{"formula": "L12 Cu3Pt", "case": "neutral O_i defect, 32-atom cell, Cu-rich", "xc": "r2SCAN", "E_f [eV]": 0.02}
{"formula": "Ca2MgWO6", "sg": "P21/c", "xc": "PBEsol", "volume [Å^3/atom]": 11.5, "lab value": "volume = 11.60 Å³/atom (293 K, diffraction)"}